First-principles data

HSE06 run on CsRb2AsF6 (R3), on the lattice of CsRb2SbF6 finished: mean distance to the nearest neighbour = 2.286 Å, mean distance from the As site to its 6 nearest neighbours = 2.091 Å
BEEF-vdW run on cubic MgTiPd2 (Fm-3m, no. 225), cell parameters taken from MgHfPd2 (remark: without LO-TO splitting) finished: highest zone-center phonon frequency = 238 cm⁻¹
r2SCAN run on rhombohedral Ga7P2N4Sb (R3m, no. 160) finished: volume = 16 Å³ per atom
r2SCAN run on cubic Cs4I3F (Pm-3m, no. 221) finished: mean electron effective mass = 0.40 electron masses
HSE12s+SOC run on rhombohedral BaPt2Ni (R-3m, no. 166), cell parameters taken from BaIr2Ni finished: calculated band gap = 0.0 eV
HSE06 run on monoclinic Sr3CaAu4As4 (C2/m, no. 12) finished: calculated band gap = 0.0 eV
HSE06 run on rhombohedral TlAlPAs (R3m, no. 160) finished: mean electron effective mass = 0.05 electron masses
r2SCAN run on tetragonal CuPS3 (P4_2/mnm, no. 136), P = 4 GPa finished: change in volume = -10.66 %
r2SCANh run on cubic InN (F-43m, no. 216) finished: volume = 15 Å³ per atom [experiment: InN (P63mc): volume 15.39 Å³/atom (diffraction)]
PBEsol run on CuBiO2 (C2/m) finished: formation energy = -0.9 eV per atom
r2SCAN run on CrVO4-type GaPO4 finished: lowest optical phonon at the zone centre (negative if imaginary) = 114.9 cm⁻¹, mean electronic relative permittivity = 3.096, long-wavelength refractive index (mean over directions) = 1.760 [experiment: GaPO4 (P3121): electronic permittivity 2.57 (optical); GaPO4 (cristobalite type): refractive index 1.56 (at 589 nm)]
WC run on L12 Ni3Al, +0.8% equibiaxial strain in (001) finished: net magnetic moment = 0.1 μB per atom [experiment: unstrained Ni3Al (Pm-3m): saturation moment per atom 0.0563 μB (magnetization measurement)]
EAM (force field) run on rhombohedral PtNi3 (R-3m, no. 166) (remark: without LO-TO splitting) finished: highest zone-center phonon frequency = 300 cm⁻¹
SCAN+rVV10 run on trigonal CaRhPtO6 (P312, no. 149) finished: net magnetic moment = 0.3 μB per atom
PET-MAD-S 1.6+D3(BJ) (machine-learned potential) run on rhombohedral RbIrS2 (R-3m, no. 166) finished: shear modulus (Hill average) = 43.97 GPa, Young's modulus (Hill average) = 111.4 GPa, elastic constant C11 = 171.9 GPa, elastic constant C12 = 53.40 GPa, elastic constant C13 = 49.39 GPa, elastic constant C33 = 96.72 GPa
HSE06 run on orthorhombic HgCd3S2Se2 (Pmm2, no. 25) finished: formation energy = -0.6 eV per atom
PBEsol run on trigonal Be6TeO5 (P31m, no. 157) (remark: doubtful) finished: hole mass (harmonic mean over directions) = 2.415 m_e
PBEsol run on tetragonal CdGa3 (P4/mmm, no. 123) finished: volume = 19 Å³ per atom
PET-OMAD-S (machine-learned potential) run on cubic NbRuMo2 (F-43m, no. 216) finished: lowest optical phonon at the zone centre (negative if imaginary) = 135.9 cm⁻¹
SCAN+rVV10 run on tetragonal V2Se (P4/nmm, no. 129), cell parameters taken from Ta2Se finished: calculated band gap = 0.0 eV
r2SCAN run on Ga3AlAs4 (Amm2) finished: density = 4.881 g/cm³, mean distance to the nearest neighbour = 2.454 Å, lattice constant a = 4.013 Å, lattice constant b = 8.020 Å, lattice constant c = 11.33 Å, mean distance from As to its 4 nearest neighbours = 2.455 Å
r2SCAN+D3(BJ) run on tetragonal Sr2GeSiN4 (I-4, no. 82), cell parameters taken from Ca2GeSiN4 finished: calculated band gap = 4.2 eV
MACE-MPA-0 (machine-learned potential) run on orthorhombic W3V (Cmcm, no. 63) finished: bulk modulus = 328 GPa
HSE06+D3 run on InSbCl6 (P312) finished: calculated band gap = 3.8 eV
r2SCAN+rVV10 run on trigonal SrSiSO6 (P312, no. 149) finished: calculated band gap = 5.0 eV
PET-OMat-S (machine-learned potential) run on LaNiGe (I41md) finished: bulk modulus = 85 GPa
SevenNet-l3i5+D3(BJ) (machine-learned potential) run on Bi4As2Se3 (P-3m1), -3% uniaxial strain along [1-100], other dimensions held finished: energy relative to the unstrained cell = 6.922 meV/atom, uniaxial stress, positive in tension = -2.821 GPa
optB88-vdW run on trigonal ZnSbP (P3m1, no. 156), cell parameters taken from HgSbP finished: calculated band gap = 0.0 eV
SevenNet-l3i5 (machine-learned potential) run on rhombohedral Mg4ZnSe5 (R3m, no. 160) finished: shear modulus (Hill average) = 18.04 GPa, Young's modulus (Hill average) = 47.80 GPa, elastic constant C11 = 73.93 GPa, elastic constant C12 = 32.81 GPa, elastic constant C13 = 28.66 GPa, elastic constant C33 = 80.71 GPa
LDA run on cubic KBaAs (F-43m, no. 216) finished: calculated smallest direct gap = 1.357 eV
PBEsol run on monoclinic Pt4SiGe3 (Pm, no. 6) finished: bulk modulus = 172 GPa
r2SCAN run on monoclinic In4HfO8 (C2/m, no. 12) finished: formation energy = -2.2 eV per atom